How well do first-principles methods describe C4H7BF2N2O2 (P21/c)?

Volume
- calculated, r2SCAN+rVV10: 8.95 Å³/atom
- measured: 9.56 Å³/atom (120 K, diffraction)